Calculated properties

Heusler Ni2TiGa [Fm-3m] was studied in DFT (r2SCAN), where its ΔH_f equals -0.56 eV/atom. As measured, it has a formation enthalpy of -170 kJ/mol, or -0.441 eV per atom (give or take 0.023, by high-temperature direct reaction calorimetry).
4H-SiC, doped with 10^17.5 cm⁻³ Al and 10^17.2 cm⁻³ Sn, grown at 1700 °C with anion share 1 and 10^−1 bar of hydrogen was studied in our DFT code (r²SCAN) (remark: hydrogen from H2 or its compound with the anion, whichever gives it the lower chemical potential), where its log₁₀ of the valence-band hole concentration in cm⁻³ equals 17.09, its log10 of the compensating charge density in cm⁻³ equals 12.18, its log10 of the solubility limit in cm⁻³ equals 20.18 and its dopant supersaturation equals 0.318 eV.
Ti4Nb2Ga2C5 [P-3m1] was studied in DFT (r2SCAN), where its ΔH_f equals -0.79 eV/atom.
Rb2C2O4 [Pbam] was studied in DFT (r2SCAN), where its energy gain upon hole self-trapping equals 1.30 eV and its STH level depth equals 3.28 eV.
Within VASP and PySCF (embedded CASSCF), Rb2LiGaF6 doped with trivalent chromium at an applied pressure of 5 GPa is found to have a ²E energy of 2.440 eV, a ⁴T_2 absorption of 1.824 eV, a Stokes shift (4T2) of 0.330 eV and an emission energy E_em of 1.494 eV.
Within DFT (r2SCAN), RhIr3Al4 [I4/mmm] is found to have a volume per atom of 13.4 Å^3/atom.
CaNi4Zn2 [P42/mnm] was studied in DFT (r2SCAN), where its crystal density equals 6.93 g/cm^3, its energy above the convex hull of competing phases equals 58 meV/atom, its cohesive energy equals 3.53 eV/atom and its electronic DOS g(E_F) equals 0.53 per eV per atom.
Within PBE hop and exchange barriers with kinetic Monte Carlo, Pd deposited on +2%-strained Pd(100) at 540 K and 100 ML/s is found to have a fraction of atoms exchanged into the seed layer of 0.0 %.
Within r²SCAN+rVV10, Ta2NbBi(001) [I4/mmm] is found to have an electron work function of 4.10 eV.
Within r²SCAN+rVV10, BaNiPb3(112) [I4mm] (NSP calculation) is found to have a specific surface energy of 0.71 J/m2.
Within VASP (PBEsol), the Σ5(310) symmetric tilt grain boundary of Cu doped with Ta is found to have a ΔE_seg of -1.22 eV per solute, a grain boundary embrittling potency of -1.01 eV per solute, a ΔE_seg of the most weakly bound solute of -1.22 eV and a GB expansion of 0.964 Å.
Ca2Pd6B [P4/mmm] was studied in DFT (r2SCAN), where its ΔH_f equals -0.64 eV/atom.
Sn-doped Al36Ga6In6N48 was studied in our DFT code (r²SCAN, Freysoldt), where its depth of the (+/−) charge transition level equals -0.0115 eV, its correlation energy U of the defect center equals 0.105 eV and its E_opt equals 1.21 eV.
Within DFT (r2SCAN), ThCu2P2 [P-3m1] (face: (0 0 1)) is found to have an area-weighted mean surface energy from the Wulff construction of 0.69 J/m2, a relative area of the most exposed facet family in the Wulff construction of 79 %, a flatness of the equilibrium crystal habit of 1.19, an elongation of the crystal's equilibrium form of 1, an equilibrium crystal shape (ECS) sphericity Ψ of 0.84 and a 5 nm particle formation energy of -0.765 eV/atom.
Within DFT (r2SCAN), NaLiBa2H6 [Fm-3m] is found to have a theoretical minimum direct band gap of 2.76 eV.
Within r²SCAN+rVV10, AuSbTe4 [P2/m] is found to have a ΔH_f of -0.05 eV/atom.